[GGA-PBE] ZnTe, +1% biaxial strain parallel to (001) (remark: doubtful): mean clamped-ion dielectric constant = 9.194, n∞ (orientational average) = 3.032 [lab value: unstrained ZnTe (F-43m): electronic permittivity = 7.28, refractive index = 2.79 (at 1000 nm, 298 K)]
[MACE-MPA-0 (machine-learned potential)] Cu2InScO4 in P-3m1, no. 164: lowest ω_opt(Γ) (< 0 if imaginary) = 36.14 cm^-1
[r²SCAN] InCuAl2O4 in P-6m2, no. 187, at the lattice parameters of InCuGa2O4 (remark: without LO-TO splitting): top zone-centre optical mode = 732 cm^-1
[GGA-PBEsol] Ca2HfZrO6 in Fm-3m, no. 225, at the lattice parameters of Sr2HfZrO6: mean nearest-neighbor separation = 2.222 Å, Ca-site bond length averaged over the 12 nearest neighbours = 2.910 Å
[GGA-PBEsol] Fe2O3 in R-3c, no. 167, -1% biaxial strain parallel to (0001): length of lattice vector a = 4.681 Å, c-axis lattice parameter = 13.43 Å, theoretical density = 6.242 g/cm3, mean nearest-neighbor separation = 1.873 Å, min. O–1NN distance = 1.873 Å, longest center-to-vertex distance in the O coordination polyhedron = 1.948 Å [lab value: unstrained Fe2O3 (hematite, R-3c): a = 5.039, c = 13.76 Å; unstrained Fe2O3 (trigonal, R-3c): density = 5240 kg/m³ (293 K)]
[GGA-PBEsol] InBAsSb in Pmm2, no. 25, +0.5% biaxial strain parallel to (001): length of lattice vector a = 3.446 Å, lattice parameter b = 4.068 Å, c-axis lattice parameter = 6.381 Å, theoretical density = 5.984 g/cm3, mean nearest-neighbor separation = 2.283 Å, min. B–1NN distance = 2.072 Å
[GGA-PBEsol] InGaNAs in P3m1, no. 156, under uniaxial strain of +1% in the [0001] direction: near-Fermi-level density of states (DOS, window half-width ≈ 0.2 eV) = 0.115 states/eV per atom, strain energy = 0.764 meV per atom, uniaxial stress (tension positive) = 1.538 GPa
[r²SCAN] RbNi2F6 in C2/c, no. 15: magnetic moment = 0.0 μB/atom
[GGA-PBEsol] Al6InN7 in R-3m, no. 166: directional harmonic mean hole mass ⟨1/mh*⟩⁻¹ = 0.716 m0
[MACE-MPA-0 (machine-learned potential)] In6AlP4As3 in R3m, no. 160: average volume per atom = 27 Å3/atom
[GGA-PBEsol] Al4P2BiSb in Pmm2, no. 25: lowest ω_opt(Γ) (< 0 if imaginary) = 43.19 cm^-1
[GGA-PBE] Mg4Hg3O7 in R-3m (remark: doubtful): near-Fermi-level density of states (DOS, window half-width ≈ 0.4 eV) = 0.063 states/eV per atom
[PBE0@PBE] alpha-quartz SiO2 in P3_121, no. 152, under uniaxial strain of -1% in the [0001] direction: computed Eg^dir = 8.766 eV [lab value: unstrained SiO2 (P42/mnm): optical gap = 8.75 eV (single crystal, 290 K, optical absorption threshold)]
[LDA] ScGe2SbTe5 in P3m1, no. 156: directional harmonic mean hole mass ⟨1/mh*⟩⁻¹ = 0.169 m0
[GGA-PBEsol] Fe3PtPdNi in Pmm2, no. 25 (remark: doubtful: it includes the strain energy of another functional's geometry): enthalpy of formation = -0.1 eV per atom
[GGA-PBE] AuInO3 in C2/c, -2% biaxial strain in the (010) plane: CBM effective mass = 1.02 m0
[MS2] VNbO4 in I4_1md, no. 109 (remark: doubtful: it includes the strain energy of another functional's geometry): enthalpy of formation = -2.8 eV per atom
[CHGNet 0.3.0 (machine-learned potential)] L21 Ni2MnIn: lowest ω_opt(Γ) (< 0 if imaginary) = 95.63 cm^-1
[r²SCAN] Au2PdSn in Fm-3m, on the lattice of Au2NiSn: computed energy band gap = 0.0 eV
[EAM (force field)] WCoAl10 in R-3, no. 148: compression modulus = 89 GPa
[PBEsol+D3(BJ)] B3Sb2As in Imm2, no. 44: CBM effective mass = 0.30 m0
[GGA-PBEsol] B2 TiZn in Pm-3m, -0.8% biaxial strain in the (001) plane: theoretical density = 6.347 g/cm3, mean nearest-neighbor separation = 2.680 Å, min. Zn–1NN distance = 2.680 Å, longest center-to-vertex distance in the Zn coordination polyhedron = 2.680 Å
[LDA] PbSb2S2Te2 in R3m, no. 160: enthalpy of formation = -0.1 eV per atom
[GGA-PBE] SrCaFe2O4 in I4/mmm, no. 139: average volume per atom = 13 Å3/atom